Calculated properties

Calculations on rock salt InN (Fm3̄m, cubic) (started as Pmmn) with DFT (PBEsol) (remark: doubtful: it includes the strain energy of another functional's geometry) yield an E − E_ZB of 157.0 meV atom⁻¹. Calculations on BaCu3Ga4 (P4/mmm) with WC yield an electronic density of states near the Fermi level (within about 0.2 eV) of 0.442 states/eV per atom. Calculations on cubic Na₃SbS₄ (+2% uniaxial strain along [111], other dimensions held) with GW (G₀W₀@PBE) yield a theoretical band gap E_g of 3.4 eV. Calculations on AgNi (R3̄m, rhombohedral) with DFT-LDA yield a magnetic moment per atom of 0.1 μ_B/atom. Calculations on PbKBr₃ (Pm3̄m, cubic) (at 2 GPa) with PET-OMat-S (machine-learned potential) yield a V/N of 39 Å^3/atom. With PET-MAD-S 1.6 (machine-learned potential), we obtain for Al₂AsSb (P4̄m2, tetragonal) a K_0 of 58 GPa. Calculations on Pb2SnTiO6 (I4/m) (+2% biaxial strain in the (100) plane) with DFT (PBE) yield an elastic strain energy of 8.092 meV atom⁻¹ and a mean in-plane stress σ_∥ (positive = tensile) of 4.970 GPa. Calculations on CoK₄Si₂O₇ (P1̄, triclinic) with PBE+U yield a V/N of 18 Å^3/atom. Calculations on Al₃GaInAs₅ (Imm2, orthorhombic) with DFT (PBEsol) yield a V/N of 24 Å^3/atom. Calculations on ZrSn3S8 (R-3m) (-0.75% biaxial strain in the (0001) plane) with HSE06@PBE yield a theoretical band gap E_g of 1.5 eV. Calculations on Al₂NP (P4̄m2, tetragonal) with DFT-LDA yield a ΔE_f of -0.9 eV per atom. With DFT (PBE), we obtain for MoHfNa₂O₆ (R3, rhombohedral) a theoretical band gap E_g of 1.8 eV. Calculations on V₂TiHfO₈ (P2, monoclinic) with DFT (PBEsol) yield a shortest V–neighbor distance in the first coordination shell of 1.884 Å and a longest V bond length in the first coordination shell of 1.970 Å. With DFT (PBEsol), we obtain for Ti₂MgSrO₆ (I4mm, tetragonal) a ΔE_f of -3.0 eV per atom. With MEAM (force field), we obtain for 2H-SiC (P6₃mc, hexagonal) (-3% uniaxial strain along [1-100]) a V/N of 10 Å^3/atom. In experiments on unstrained SiC (P63mc), the volume is 10.34 Å³/atom (diffraction). With MACE-MPA-0 (machine-learned potential), we obtain for Ni2TlAl (P4/mmm) a ΔE_f of 0.0 eV per atom. Calculations on Al₁₄GdCa₁₂ (C2/m, monoclinic) with PBE+U yield a ΔE_f of -0.3 eV per atom. Calculations on Ni₃Co₃Fe₂ (P4mm, tetragonal) (-2.25% uniaxial strain along [110]) with PET-OMat-S (machine-learned potential) yield a V/N of 11 Å^3/atom. Calculations on Ru2FeSi (Fm-3m) with DFT (PBE) yield a ΔE_f of -0.3 eV per atom. With DFT (PBE), we obtain for fluorite-type SnO2 (Fm-3m) a V/N of 11 Å^3/atom. As measured, SnO2 (P42/mnm) has a volume of 11.92 Å³/atom (diffraction). With r2SCAN meta-GGA, we obtain for willemite-II Si₃N₄ (I4̄3d, cubic) (at 1.5 GPa) (remark: doubtful: it includes the strain energy of another functional's geometry) an enthalpy relative to the P31c phase of 87.81 meV atom⁻¹. With rSCAN, we obtain for MnO₂ (Pa3̄, cubic) (spins ferromagnetic) (remark: doubtful: it includes the strain energy of another functional's geometry) a ΔE_f of -1.8 eV per atom. In experiments on MnO2 (pyrolusite, P42/mnm), the formation enthalpy is -520.03 kJ/mol, or -1.7966 eV/atom (298 K). With DFT (PBE), we obtain for Gd₂O₃ (C2/m, monoclinic) a mean first-shell distance ⟨R⟩ for the Gd site of 2.348 Å. With PET-OMat-S (machine-learned potential), we obtain for CaIrO3 (Cmcm) (+1% biaxial strain in the (001) plane) an elastic strain energy of 2.496 meV atom⁻¹ and a mean in-plane stress σ_∥ (positive = tensile) of 3.360 GPa. With r2SCAN meta-GGA, we obtain for AlGa₂InSb₄ (R3m, rhombohedral) (+1.5% biaxial strain in the (0001) plane) a theoretical lowest direct bandgap of 0.189 eV. Calculations on Sn₄GeSe₁₀ (P3̄m1, trigonal) (+1.2% uniaxial strain along [1-100]) with PBE+D3(BJ) yield a V/N of 25 Å^3/atom. With rigid-ion Morse (force field), we obtain for TiLi₄O₄ (Cmcm, orthorhombic) (-1% uniaxial strain along [001]) a V/N of 10 Å^3/atom. Calculations on Zr₃HfO₈ (P4̄m2, tetragonal) (+0.75% biaxial strain in the (100) plane) with PBE0@PBE yield a theoretical band gap E_g of 6.8 eV. With PET-OMAD-S (machine-learned potential), we obtain for Nb₃TaP₄ (C2, monoclinic) (+0.75% uniaxial strain along [100]) a V/N of 16 Å^3/atom. With PET-MAD-S 1.6 (machine-learned potential), we obtain for MoTi₂C₂Si (P6₃mc, hexagonal) (remark: without LO-TO splitting) a highest phonon wavenumber at q = 0 (without LO–TO splitting) of 634 cm-1. With DFT (PBE), we obtain for rock salt ZnO (Fm3̄m, cubic) (+4.5% biaxial strain in the (001) plane, other dimensions held) (remark: without LO-TO splitting) a highest phonon wavenumber at q = 0 (without LO–TO splitting) of 217 cm-1. When ZnO (P63mc) is measured, the highest zone-centre phonon is 552 cm⁻¹ (the silent B1 mode, at 10 K, by inelastic neutron scattering, on a single crystal). Calculations on CoFe (Amm2) with r2SCAN meta-GGA yield an electronic density of states near the Fermi level (within about 0.2 eV) of 0.524 states/eV per atom, a degree of spin polarisation around E_F of -52.18 % and a maximum local spin moment of 2.850 μ_B. Measurements on CoFe (Pm-3m) find an ordered moment of 2.9 μB (for Fe, ordered alloy, neutron diffraction and magnetometer).